Computed values

[r2SCAN meta-GGA] AgZr2Hf in P4/mmm: average volume per atom = 21.4 Å^3/atom
[r2SCAN+U] inverse trirutile Cr2WO6 in P42/mnm: average volume per atom = 10.4 Å^3/atom; vs measured: volume = 10.28 Å³/atom (diffraction)
[r2SCAN+U] MgNiAu2O6 in C2/c: average volume per atom = 11.7 Å^3/atom
[r2SCAN meta-GGA] Sc6SiP2Se3 in C2/m: average volume per atom = 19.9 Å^3/atom